DFT results

Pb2NH (R-3m)
functional: vdW-DF2
volume per atom: 21 A^3/atom

face-centered cubic gold, under 6 GPa
functional: DFT-PBE
volume per atom: 17 A^3/atom
lab value: Au (Fm-3m) at ambient pressure: volume 16.88 Å³/atom (293 K, diffraction)

TaNbMoP3 (P-6)
functional: PBE+rVV10L
volume per atom: 15 A^3/atom

LiPN2 (I-42d), uniaxial [100] strain of +2%
functional: DFT-r2SCAN
volume per atom: 9 A^3/atom
lab value: unstrained LiPN2 (I-42d): volume 9.31 Å³/atom (diffraction)

TaMo (P4/mmm), superlattice, 3/3 stacking
functional: DFT-r2SCAN
volume per atom: 17 A^3/atom

rutile-type ruthenium dioxide, uniaxial [110] strain of +0.75%
functional: GFN1-xTB (tight binding)
volume per atom: 11 A^3/atom
lab value: unstrained RuO2 (P42/mnm): volume 10.45 Å³/atom (diffraction)

W2NbCN2 (P3m1)
functional: DFT-r2SCAN
volume per atom: 11 A^3/atom

Zn2STe (P3m1), -1% biaxial strain in the (0001) plane
functional: Stillinger-Weber (force field)
volume per atom: 24 A^3/atom

L11 NiCu (R-3m)
functional: DFT-PBEsol
volume per atom: 11 A^3/atom

BaCd (Pm-3m)
functional: DFT-PBE
volume per atom: 40 A^3/atom

CdAgSb (F-43m)
functional: revTPSS
volume per atom: 24 A^3/atom

ZnCu (P63/mmc)
functional: PET-MAD-S 1.6 (machine-learned potential)
volume per atom: 13 A^3/atom
lab value: ZnCu (Pm-3m): volume 12.77 Å³/atom (diffraction)

rocksalt scandium nitride
functional: CHGNet 0.3.0 (machine-learned potential)
volume per atom: 12 A^3/atom
lab value: volume 10.94 Å³/atom (diffraction)

B19 TiPt (Pmma)
functional: DFT (LDA)
volume per atom: 15 A^3/atom
lab value: TiPt (Pm-3m): volume 16.26 Å³/atom (diffraction)

RuIrGeV (P4mm)
functional: DFT-PBEsol
volume per atom: 14 A^3/atom

LaPdPb2 (P4/mmm)
functional: DFT (LDA)
volume per atom: 24 A^3/atom

α-germanium telluride (R3m), biaxially strained by +1% in the (0001) plane
functional: rSCAN
volume per atom: 28 A^3/atom
lab value: unstrained GeTe (Fm-3m): volume 27.27 Å³/atom (diffraction)

Nb (Im-3m)
functional: RPBE
volume per atom: 18 A^3/atom
lab value: volume 18.56 Å³/atom (diffraction)

PtCuAl2 (P4/mmm)
functional: PET-OMat-S (machine-learned potential)
volume per atom: 14 A^3/atom

aluminum hydride (R-3c)
functional: DFT-PBEsol
volume per atom: 8 A^3/atom
lab value: AlH3 (Pnnm): volume 9.52 Å³/atom (293 K, diffraction)

TiAl2Ru3 (P4/mmm)
functional: r²SCAN+SOC
volume per atom: 14 A^3/atom

layered lithium cobalt oxide
functional: DFT-PBE
volume per atom: 8 A^3/atom
lab value: volume 8.04 Å³/atom (298 K, diffraction)

zinc silicon nitride (P3m1), biaxially strained by +2% in the (0001) plane
functional: PBEsol+U
volume per atom: 11 A^3/atom

Ir3Pt (Pm-3m)
functional: PET-OMAD-S (machine-learned potential)
volume per atom: 14 A^3/atom